Computed values

crystal	space group	case	method	remark	result	lab value
BaAl	Imma	-	DFT-LDA	-	theoretical band gap 0.00 eV	-
SrZn2PtGe	I4mm	-	r2SCAN meta-GGA	-	phonon-limited basal-plane resistivity at 300 K 23.71 micro-ohm cm; phonon resistivity ρph parallel to c at T = 300 K 13.19 micro-ohm cm; electron-phonon coupling strength λ 0.389; electronic MFP λe (T = 300 K) 10.19 nm	-
TiTaWMo	Pm	-	PET-OMat-S (machine-learned potential)	-	atomic volume 16.6 Å³/atom	-
RuRhAl2	Fm-3m	-	GGA-PBEsol	-	atomic volume 13.1 Å³/atom	-
BaLa	P-6m2	-	GGA-PBEsol	-	theoretical band gap 0.00 eV	-
Cd4MgS4Se	R3m	+0.8% biaxial strain in the (11-20) plane	r2SCAN meta-GGA	doubtful	total (electronic + ionic) dielectric constant 8.7	-
LaIn	Cmcm	-	MACE-MPA-0 (machine-learned potential)	-	atomic volume 33.3 Å³/atom	-
Ca3Sc2O7	I4/mmm	-	GGA-PBEsol	-	DOS near EF (about ±0.4 eV) 0.839 states/eV per atom	-
cubic indium(III) nitride	-	-	GFN1-xTB (tight binding)	without LO-TO splitting	ω_max(Γ) 425 1/cm	InN (F-43m): highest zone-centre phonon 457 cm⁻¹ (film, Raman scattering)
FrLi3S2	P-3m1	+2% biaxial strain in the (10-10) plane, other dimensions held	DFT-LDA	-	theoretical Eg (direct) 2.478 eV	-
RhIr2Al4	R-3m	-	GGA-PBEsol	-	resistivity ρ at 300 K 12.9 micro-ohm cm	-
Ru3IrGa4	Im-3m	-	r2SCAN meta-GGA	-	DOS near EF (about ±0.4 eV) 0.658 states/eV per atom	-
Rb3VSe4	I-43m	-	GGA-PBEsol	-	lowest q = 0 optical phonon frequency ν_opt (minus sign if imaginary) 39.93 1/cm; linear birefringence (e-ray index minus o-ray index) 0.000	-
Cd2Hg4STe5	P3m1	+1.5% uniaxial strain along [1-100]	HSE06 hybrid DFT	-	theoretical band gap 0.00 eV	-
W2IrCu	I4/mmm	-	MS-B86bl	-	DOS near EF (about ±0.2 eV) 1.073 states/eV per atom; average Fermi velocity 3.247 10⁵ m/s	-
NiTe (nickel(II) telluride)	R-3m	-	r2SCAN+rVV10	-	DOS near EF (about ±0.2 eV) 0.514 states/eV per atom; average Fermi velocity 6.355 10⁵ m/s	-
HfSn3Zr4N2	Fmmm	-	HSE03	-	atomic volume 19.4 Å³/atom	-
In4Ge2TeS	I-4	-	MACE-MPA-0 (machine-learned potential)	-	atomic volume 30.9 Å³/atom	-
wurtzite aluminum nitride	P63mc	+1% uniaxial strain along [0001], other dimensions held	r2SCAN meta-GGA	-	mean NN distance 1.893 Å; minimum first-shell distance around N 1.893 Å; largest N–ligand distance in the first coordination shell 1.910 Å	-
HfSTe	R-3m	-	rVV10	without LO-TO splitting	ω_max(Γ) 284 1/cm	-
K2HgSiS4	I-42m	-	HSE06 hybrid DFT	-	theoretical band gap 1.99 eV	-
Li2BaZrO4	I-42m	-	MACE-MPA-0 (machine-learned potential)	-	Voigt–Reuss–Hill shear modulus 27.74 GPa; Young's modulus (Voigt–Reuss–Hill average) 72.78 GPa; elastic stiffness coefficient c11 129.0 GPa; elastic stiffness coefficient c12 50.17 GPa; elastic stiffness coefficient c13 36.24 GPa; elastic stiffness coefficient c33 89.85 GPa	-
zinc-blende AlP	F-43m	+1% biaxial strain in the (110) plane, other dimensions held	r2SCANh	-	theoretical Eg (direct) 4.261 eV; strain energy 2.684 meV/atom; average of the two in-plane principal stresses (tension taken as positive) 2.175 GPa	unstrained AlP (cubic, F-43m): smallest direct gap 3.6 eV (4.2 K, at Γ point)
Sr2ScBiO6	R-3	-	DD-RSH-CAM	-	theoretical Eg (direct) 5.089 eV	-